Simulation summary

| Formula | Space group | System | measured | Method | Remark | Result |
|---|---|---|---|---|---|---|
| Zr2Rh4NiIr intermetallic | Cmmm | - | - | DFT-PBEsol | - | formation enthalpy -0.67 eV atom⁻¹ |
| Cu13Co2 intermetallic | C2/m | - | - | DFT (r2SCAN) | - | mean atomic volume 11.5 Å3/atom |
| ordered Al0.5In0.5SiTe3 | P312 | - | - | HSE03 | - | theoretical direct band gap 1.198 eV |
| InSeBr (indium selenobromide) | P6_3mc | - | - | DFT (LDA) | - | mean atomic volume 26.6 Å3/atom |
| AlAsGa6P6 | R3m | - | - | hybrid DFT (HSE06) | - | theoretical band gap Eg 2.01 eV |
| BaPt3Cu2 intermetallic | P6/mmm | -1.2% uniaxial strain along [0001] | - | r2SCAN+SOC | - | DOS near EF (about ±0.2 eV) 0.511 states/eV per atom; elastic strain energy 1.624 meV atom⁻¹; uniaxial stress σ (positive in tension) -2.072 GPa |
| rubidium iridium sulfide Rb4IrS4 | C2/m | - | - | DFT (r2SCAN) | not the ground state | K0 20 GPa |
| IrMn2Al3 | P4/mmm | - | - | DFT-PBEsol | - | mean atomic volume 12.7 Å3/atom |
| MnSe2 (manganese diselenide) | P-3m1 | - | MnSe2 (pyrite, Pa-3): ordered moment = 5 μB (for Mn) | rev-vdW-DF2 | - | DOS near EF (about ±0.2 eV) 0.614 states/eV per atom; Fermi-surface average of vF 2.802 10⁵ m/s; DOS spin polarization near EF -28.29 %; highest spin magnetic moment among all atomic sites 2.785 μ_B; MAE per atom (> 0 for easy axis) 0.332 meV atom⁻¹; magnetocrystalline anisotropy energy per unit volume (positive values favor an easy axis) 2.671 MJ/m³ |
| zinc indium aluminum sulfide Zn3InAlS6 | R3 | on the lattice of Zn3InAlSe6 | - | hybrid DFT (HSE06) | - | mean nearest-neighbor separation 2.348 Å; mean first-shell distance at the S site 2.438 Å |
| CsNaPo | P4/nmm | - | - | WC | - | theoretical direct band gap 1.392 eV |
| ZrAu3 intermetallic | Pmmn | +3% biaxial strain in the (010) plane | - | M06-SX | - | DOS near EF (about ±0.2 eV) 0.336 states/eV per atom |
| titanium tin oxide TiSn3O8 | Immm | -2% biaxial strain in the (001) plane | - | rigid-ion Morse (force field) | - | mean atomic volume 11.2 Å3/atom |
| MgWMn2B4 | Pmmm | - | - | DFT (r2SCAN) | - | DOS near EF (about ±0.2 eV) 0.455 states/eV per atom; Hill shear modulus 143.3 GPa; Young's modulus E in the Hill approximation 346.9 GPa; polycrystalline transverse sound velocity 4.285 km s⁻¹; Debye temperature from elastic constants 663.2 K |
| Y2Bi4O9 | C2/m | - | - | MACE-MPA-0 (machine-learned potential) | - | formation enthalpy -2.12 eV atom⁻¹ |
| FeRh4ZnPb2 intermetallic | P4/mmm | - | - | DFT (LDA) | - | magnetic moment per atom 0.48 μ_B/atom |
| AsIrS | Pmn2_1 | - | - | WC | - | theoretical band gap Eg 0.80 eV |
| ScAs (scandium monoarsenide) | P6_3/mmc | - | ScAs (Fm-3m): volume = 20.39 Å³/atom (diffraction) | PET-OMat-S (machine-learned potential) | - | mean atomic volume 21.3 Å3/atom |
| In4B2As5Sb | P3m1 | - | - | BEEF-vdW | - | softest optical mode frequency at q = 0 (negative if unstable) 24.33 cm⁻¹ |
| orthorhombic perovskite barium titanium oxide | - | +1.5% shear strain between [010] and [100] | BaTiO3 (P4mm): electron mass = 6.5 m_e (n-type) | vdW-DF-C09 | - | conduction-band effective mass 0.66 m0 |
| Al3As2B3N4 | P3m1 | -1.5% biaxial strain in the (0001) plane | - | r2SCAN+rVV10 | - | DOS near EF (about ±0.4 eV) 0.093 states/eV per atom; elastic strain energy 6.325 meV atom⁻¹; average in-plane stress (tensile positive) -5.806 GPa |
| ordered AlAs0.75Sb0.25 | R3m | - | - | PET-MAD-S 1.6 (machine-learned potential) | without LO-TO splitting | maximum zone-center phonon frequency (no LO-TO splitting) 375 cm⁻¹ |
| S5Sn3Te3Zr | P3m1 | at 0.5 GPa | - | DFT (LDA) | - | DOS near EF (about ±0.4 eV) 0.269 states/eV per atom |
| Mo2S2Se4Sn | P3m1 | - | - | hybrid DFT (HSE06) | - | theoretical band gap Eg 0.22 eV |
| Mn4Pd3Ni intermetallic | I4/mmm | - | - | DFT (r2SCAN) | - | magnetic moment per atom 2.30 μ_B/atom |
| Zr3Co2Ga3 intermetallic | P-62m | - | - | DFT (r2SCAN) | - | formation enthalpy -0.51 eV atom⁻¹ |
| WO3 (tungstic oxide) | Pbcn | - | WO3 (P21/c): volume = 13.24 Å³/atom (diffraction) | DFT-PBEsol | - | mean atomic volume 13.7 Å3/atom |
| 3R-CuO2Sc | - | +3% biaxial strain in the (11-20) plane | unstrained CuO2Sc (3-layer polytype, R-3m): optical gap = 3.88 eV (powder, UV-vis absorption spectra) | TASK | - | theoretical direct band gap 2.947 eV |
| Ir5Pt intermetallic | Cmmm | - | - | DFT (r2SCAN) | - | lattice constant a 3.863 Å; b lattice parameter 11.63 Å; unit cell dimension c 3.864 Å; theoretical density 22.12 g cm⁻³; mean nearest-neighbor separation 2.697 Å |
| MnCoIn intermetallic | I4mm | - | - | RPA@PBEsol | doubtful: it includes the strain energy of another functional's geometry | formation enthalpy -0.01 eV atom⁻¹ |
| titanium iron aluminum oxide Ti4FeAl2O | P-3m1 | - | - | DFT-PBEsol | - | formation enthalpy -0.88 eV atom⁻¹ |
| Ge7S2Se2Te3 | R-3m | - | - | DFT (r2SCAN) | - | formation enthalpy -0.06 eV atom⁻¹ |